Calculated properties

hexagonal Zr₄ZnC₂Bi in P6̄m2 (+2% isotropic strain within the (101̄0) plane) was studied in DFT-r2SCAN, where its unit-cell edge length c equals 14.67 angstrom, its mass per unit volume equals 7.492 g/cm^3, its average nearest-neighbor distance equals 2.500 angstrom, its d_min(Bi–first shell) equals 3.191 angstrom, its longest Bi bond length in the first coordination shell equals 3.461 angstrom and its lattice strain perpendicular to the (101̄0) planes equals -1.449 %. Mn6ZnSnN2 in P4/mmm (+2% uniaxial strain along [100]) was studied in DFT-r2SCAN, where its unit-cell edge length c equals 8.039 angstrom, its mass per unit volume equals 6.809 g/cm^3, its average nearest-neighbor distance equals 2.172 angstrom, its d_min(N–first shell) equals 1.980 angstrom, its longest N bond length in the first coordination shell equals 2.054 angstrom and its mean ε_trans equals -0.470 %. FePt4Ni4 in I4/mmm (-2.4% uniaxial strain along [100]) was studied in DFT-PBEsol, where its unit-cell edge length c equals 3.774 angstrom, its mass per unit volume equals 15.75 g/cm^3, its average nearest-neighbor distance equals 2.467 angstrom, its d_min(Ni–first shell) equals 2.459 angstrom, its longest Ni bond length in the first coordination shell equals 2.715 angstrom and its mean ε_trans equals 0.730 %. tetragonal SnZnSb₂ in I4̄2d (under uniaxial strain of +1.5% in the [100] direction) was studied in DFT-r2SCAN, where its unit-cell edge length c equals 12.62 angstrom, its mass per unit volume equals 5.598 g/cm^3, its average nearest-neighbor distance equals 2.698 angstrom, its d_min(Sn–first shell) equals 2.837 angstrom, its longest Sn bond length in the first coordination shell equals 2.839 angstrom and its mean ε_trans equals -0.481 %. In experiments on unstrained SnZnSb2 (chalcopyrite, I-42d), a = 6.28, c = 12.56 Å and the density is 5.752 g/cm³ (X-ray). Within DFT-PBEsol, tetragonal Sn₂Mn₂Lu in I4/mmm (-1.5% isotropic strain within the (100) plane) (remark: not the ground state) is found to have a unit-cell edge length c of 11.47 angstrom, a mass per unit volume of 8.678 g/cm^3, an average nearest-neighbor distance of 2.710 angstrom, a d_min(Sn–first shell) of 2.574 angstrom, a longest Sn bond length in the first coordination shell of 2.720 angstrom and a lattice strain perpendicular to the (100) planes of 2.119 %. Within DFT-HSE06, tetragonal Bi₂O₂Se in I4/mmm (under uniaxial strain of +0.75% in the [100] direction) is found to have a unit-cell edge length c of 12.22 angstrom, a mass per unit volume of 9.525 g/cm^3, an average nearest-neighbor distance of 2.501 angstrom, a d_min(Se–first shell) of 3.287 angstrom, a longest Se bond length in the first coordination shell of 3.904 angstrom and a mean ε_trans of -0.223 %. As measured, unstrained Bi2O2Se (tetragonal layered, I4/mmm) has a = 3.88, c = 12.16 Å. Within r²SCAN+rVV10, rhombohedral SnS₂ in R3̄m (remark: doubtful) is found to have a unit-cell edge length c of 20.06 angstrom. Within DFT-HSE06, rhombohedral Mg₃BeS₂Se₂ in R3m (-1.5% isotropic strain within the (101̄0) plane) is found to have a unit-cell edge length c of 38.90 angstrom, a mass per unit volume of 2.867 g/cm^3, an average nearest-neighbor distance of 2.353 angstrom, a d_min(Mg–first shell) of 2.414 angstrom, a longest Mg bond length in the first coordination shell of 2.528 angstrom and a lattice strain perpendicular to the (101̄0) planes of 2.357 %.